Computed values

WC run on indium gallium antimonide (InGa3Sb4) (space group P-43m, #215) finished: average volume per atom = 30.1 A^3/atom
HSE12s run on scandium aluminum nitride (Sc6AlN7) (space group Immm, #71), (001) biaxial strain, ε = -1.6% finished: average volume per atom = 10.6 A^3/atom
GGA-PBEsol run on LaTeI (space group P4/nmm, #129) finished: average volume per atom = 33.0 A^3/atom
GGA-PBEsol run on LaTi2Ir3 (space group P4/mmm) finished: average volume per atom = 16.7 A^3/atom
r²SCAN run on Ir-Pt compound IrPt2 (space group C2/m, #12) finished: average volume per atom = 14.9 A^3/atom
HSE run on niobium vanadium ruthenium carbide (NbVRuC) (space group P-6m2, #187) finished: average volume per atom = 12.3 A^3/atom
r²SCAN+SOC run on Zn4SSeTe2 (space group Amm2, #38) finished: average volume per atom = 24.7 A^3/atom
r²SCAN+D4 run on HgZnSSe (space group Pmm2, #25) finished: average volume per atom = 24.0 A^3/atom
DFT-LDA run on strontium lead selenide (Sr3PbSe4) (space group P4/mmm, #123) finished: average volume per atom = 28.5 A^3/atom
r²SCAN run on lutetium scandium selenide (LuScSe2) (space group R3m, #160) finished: average volume per atom = 21.4 A^3/atom
r²SCAN+SOC run on Ti-W compound TiW (space group Cmm2, #35) finished: average volume per atom = 16.2 A^3/atom
GGA-PBEsol run on Hf2CN4 (space group P-3m1, #164), +1% [0001] uniaxial strain finished: average volume per atom = 12.2 A^3/atom
HSE run on KCo2P2 (space group I4/mmm) finished: average volume per atom = 17.3 A^3/atom
PET-OMat-S+D3(BJ) (machine-learned potential) run on monoclinic silver carbonate finished: average volume per atom = 12.5 A^3/atom [expt.: volume = 12.57 Å³/atom (diffraction)]
OFR2 run on TaSi2 (space group Cmcm) finished: average volume per atom = 14.9 A^3/atom [expt.: TaSi2 (P6422): volume = 14.47 Å³/atom (diffraction)]
GGA-PBEsol run on barium titanium sulfide (Ba3Ti2S6) (space group I4/mmm, #139), (001) biaxial strain, ε = -1% finished: average volume per atom = 24.2 A^3/atom
GGA-PBEsol run on CsScGeBr6 (space group P312, #149), external pressure of 4 GPa finished: average volume per atom = 30.4 A^3/atom
GFN1-xTB (tight binding) run on Al4NP2As (space group R3m, #160), external pressure of 6 GPa finished: average volume per atom = 17.9 A^3/atom
DFT-LDA run on strontium rhodium phosphide (SrRh2P2) (space group P3221, #154) finished: average volume per atom = 17.8 A^3/atom
GGA-PBEsol run on AgAlTeSe (space group Pm) finished: average volume per atom = 27.1 A^3/atom
PET-OMat-S (machine-learned potential) run on Sc2InTe2S2 (space group C2/m, #12) finished: average volume per atom = 28.0 A^3/atom
TM run on BaSr2ZnSi2O8 (space group P-3m1, #164), (11-20) biaxial strain, ε = -1.5% finished: average volume per atom = 12.9 A^3/atom
HSE run on Mn-Pd-Pt compound MnPd2Pt (space group P4/mmm, #123) finished: average volume per atom = 15.1 A^3/atom
HSE run on Mg-Pd-Al compound Mg2Pd2Al (space group Immm, #71), +1% [001] uniaxial strain finished: average volume per atom = 17.6 A^3/atom
PET-OMat-S (machine-learned potential) run on CaPb4Se2S3 (space group C2/m, #12) finished: average volume per atom = 27.7 A^3/atom
r²SCAN run on magnesium zinc telluride (MgZn3Te4) (space group P-43m, #215) finished: average volume per atom = 29.8 A^3/atom
SG4 run on La-Mg-Ag-In compound LaMgAg2In2 (space group P-3m1, #164) finished: average volume per atom = 22.9 A^3/atom
PET-OMat-S (machine-learned potential) run on gold tin antimonide (Au2SnSb) (space group R-3m, #166), (11-20) biaxial strain, ε = +0.75% finished: average volume per atom = 23.8 A^3/atom
BEEF-vdW run on Ti-Ta-W compound TiTaW2 (space group F-43m, #216) finished: average volume per atom = 16.6 A^3/atom
HSE run on Ga3AlNSb3 (space group Pmm2, #25) finished: average volume per atom = 23.6 A^3/atom
GGA-PBEsol run on MgGe2O5 (space group Cmcm, #63) finished: average volume per atom = 10.7 A^3/atom
r²SCAN run on Cu3Sb (space group I4/mmm) finished: average volume per atom = 14.5 A^3/atom